DFT results

| compound | space group | system | observed | functional | remark | result |
|---|---|---|---|---|---|---|
| Hg4Ni4OF13 | F-43m | - | - | r²SCAN | - | polarization-dependent reflectance difference (555 nm) 1 points |
| YB2C3 | Cmmm | - | - | r²SCAN | - | net magnetic moment μ 0.0 μ_B/atom |
| CaLaAgSeS2 | Imm2 | - | - | r²SCAN | - | theoretical density 4.76 g/cc; energy relative to competing phases 76 meV/atom; atomization energy per atom 4.69 eV/atom |
| CoRu3Sb9Te3 | R-3 | - | - | r²SCAN | - | bulk modulus B 96 GPa |
| Cs3NaW2O6S2 | P-3m1 | - | - | r²SCAN | - | computed E_g^dir 3.85 eV |
| NaLiCa4Sb2O2 | Pmm2 | - | - | HSE | or more | largest eigenvalue of the HSE06 hole effective mass tensor 50 m0 |
| Li7Si2(10-11) surface | P-3m1 | - | - | r²SCAN | - | E_vac − E_F 2.9 eV |
| FeSeS(010) surface | Pmn21 | ISPIN = 1 | - | r²SCAN+rVV10 | - | surface energy σ 1.8 J/m2 |
| ZnBe3Te4 | I-43m | (211) surface | - | r²SCAN | - | surface energy σ 0.7 J/m2 |
| BaBi3O4TeI | Pmn21 | (130) surface | - | r²SCAN | - | surface energy σ 0.4 J/m2 |
| BiFeO3 | Cm | - | BiFeO3 (R3c): saturation magnetisation = 0.0013 T (298 K, approximate, epitaxial film of an antiferromagnet); BiFeO3 (R3c): ordered moment = 3.9 μB (for Fe, give or take 0.2, including the spin that spreads onto neighbouring oxygen, at 5 K, by inelastic neutron scattering, on a single crystal) | r²SCAN+U | - | largest atomic magnetic moment 3.76 μ_B; spontaneous magnetization 0.00 T; energy change from FM to the most stable non-FM ordering -150 meV per magnetic atom |
| Pd5Cd2In2(107) surface | I4/mmm | - | - | r²SCAN | - | surface energy σ 1.1 J/m2 |
| π-LuBO3 | - | - | LuBO3 (phase not stated): density = 6.9 g/cm³ | r²SCAN | - | theoretical density 7.44 g/cc; energy relative to competing phases -42 meV/atom; atomization energy per atom 7.14 eV/atom |
| Tl2CaS2 | R-3m | - | - | rev-vdW-DF2 | - | formation energy -1.1 eV/atom |
| Ag2NOF7(120) surface | P21 | - | - | r²SCAN+rVV10 | - | surface energy σ 0.3 J/m2 |
| ZnSnO2 | Pbca | - | - | HSE | - | formation energy -1.4 eV/atom |
| Ta2VB3O12 | I41/amd | - | - | r²SCAN | - | bulk modulus B 286 GPa |
| LiAu2Sn | Fm-3m | - | - | G0W0 from r²SCAN | - | G0W0 electron lifetime at 2 eV 15.1 fs; inelastic mean free path (IMFP) of 2 eV electrons from G₀W₀ 16.8 nm; inelastic mean free path (IMFP) of 5 eV electrons from G₀W₀ 3.2 nm; G0W0 quasiparticle lifetime of holes 2 eV below the Fermi level 13.0 fs; inelastic mean free path (IMFP) of 2 eV holes from G₀W₀ 12.8 nm |
| Ge4CO6 | F-43m | - | - | r²SCAN, without spin-orbit coupling, averaged at 300 K, over all directions | - | ⟨m_h*⟩ 12.89 m0 |
| Li2RuSi3 | P63/mmc | - | - | GGA-PBEsol | - | electron-phonon-coupling-weighted log-average phonon energy 19.7 meV; clean-limit London penetration depth 65 nm; coherence length ξ of the defect-free superconductor 16 nm; spread of SC gap Δ(k) over the FS 40 %; electron–phonon coupling constant times mean square phonon energy 629 meV² |
| RbSc2TaO6 | R-3 | gap: HSE06, wavelength: 589, thickness: 500 | - | r²SCAN with independent particles and HSE06's gap, at long wavelengths | - | n(0) (IPA) 1.77; long-wavelength birefringence in the independent-particle approximation 0.165 |
| ordered GeAs1.5P0.5 | Cm | - | - | HSE | - | formation energy 0.0 eV/atom |
| TiMo4N3 | I4/mmm | - | - | LDA | - | theoretical density 8.97 g/cc; energy relative to competing phases 62 meV/atom; total density of states (TDOS) at E_F 0.48 per eV per atom |
| LiMgAlF6 | P-31c | - | - | r²SCAN | - | ε_elec from r2SCAN 1.98 |
| V7Fe17Ga4Al4 | P4/mmm | - | - | r²SCAN | - | formation energy -0.2 eV/atom |
| Ba2CdTe4(101) surface | Pc | - | - | r²SCAN+rVV10 | - | surface energy σ 0.5 J/m2 |
| BiAsO3 | P21/c | - | - | r²SCAN, of the electrons alone, at long wavelengths | - | optical birefringence 0.098; real part of the refractive index 2.241 |
| FeN | P63mc | (11-20) surface | - | r²SCAN | - | surface energy σ 1.7 J/m2 |
| MnSnSiO6 | P312 | - | - | r²SCAN+U | - | net magnetic moment μ 0.0 μ_B/atom |
| SrCaNi2H6 | Fm-3m | - | - | r²SCAN | - | shear modulus μ 56 GPa; elastic modulus 139 GPa |
| Fe3CoSi4 | R3 | double counting: fixed, bands: r2scan, kelvin: 600 | - | r²SCAN+DMFT at 600 K with a fixed double counting, paramagnetic, with an assumed rate for phonons | with mostly assumed scattering | ρ_DMFT(600 K) 289 μΩ-cm |
| ScNb4C4H | I4/m | - | - | r²SCAN | - | shear modulus μ 150 GPa; elastic modulus 367 GPa |